Calculated properties

Q: What does r2SCAN meta-GGA give for Mn2SrAs2 [P-3m1] (+2% isotropic strain within the (0001) plane) (remark: not the ground state)?
A: The DOS near E_F (about ±0.2 eV) is 0.941 states/eV per atom, the spin polarization near the Fermi level is -40.62 % and the largest on-site spin moment is 3.876 μ_B.
In experiments on unstrained Mn2SrAs2 (trigonal CaAl2Si2-type, P-3m1), the ordered moment is 3.6 μB (for Mn, neutron diffraction).